Simulation summary

BaTi2SnO6 (P4/mmm) by revPBE (remark: doubtful: it includes the strain energy of another functional's geometry) → ΔEf -2.54 eV atom⁻¹
cubic SrTiO3 (Pm-3m, #221), 8 GPa by DFT (r2SCAN) (remark: without LO-TO splitting) → top zone-centre optical mode 592 cm⁻¹; vs experiment: SrTiO3 (cubic perovskite, Pm-3m) at ambient pressure: highest zone-centre phonon = 544 cm⁻¹ (single crystal, 300 K, infrared ellipsometry)
CaLa2Te4 (I-42d, #122) by DFT (PBEsol) (remark: doubtful) → reciprocal of the direction-averaged inverse hole effective mass 0.589 m0
beta-Si3N4, (0001) biaxial strain, ε = -0.75% by DFT (PBE) → CBM effective mass 0.50 m0; vs experiment: Si3N4 (amorphous): electron mass = 0.5 m_e (film, approximate value)
Ge2SeTe (R-3m, #166), 1 GPa by B3LYP → calculated minimum direct band gap 1.065 eV
NbW (R-3m, #166), 12 GPa by LDA (VWN) → density of states N(E) averaged over approximately EF ± 0.2 eV 1.136 states/eV per atom
LiOH (P4/nmm, #129), (001) biaxial strain, ε = +2% by PBE+D3(BJ) (remark: doubtful) → unit-cell parameter c 3.961 angstrom, shortest center-to-vertex distance in the H coordination polyhedron 0.970 angstrom, maximum distance from H to its first-shell neighbors 0.970 angstrom; vs experiment: unstrained LiOH (PH4I type (B10), P4/nmm): a = 3.55, c = 4.33 Å
BaCaSn2O6 (Pm, #6) by DFT (PBEsol) (remark: doubtful) → reciprocal of the direction-averaged inverse hole effective mass 1.103 m0